Calculated properties

Calculations on hexagonal RbMgF3 [P63/mmc] with DFT-HSE06 yield a calculated minimum direct band gap of 9.43 eV.

As measured, Y1.5In0.5O3 (alloy, Ia-3) has a band gap of 4.7 eV (film, UV-vis transmission). Calculations on Y3InO6 [Ia-3] with DFT-HSE06 yield a calculated minimum direct band gap of 4.06 eV.

Calculations on cubic BeCd$_{3}$Te$_{4}$ [No. 215] with r2SCAN+rVV10 yield a calculated minimum direct band gap of 1.71 eV.

Calculations on ScV2O6 [Pc] with r2SCAN+U yield a calculated minimum direct band gap of 0.82 eV.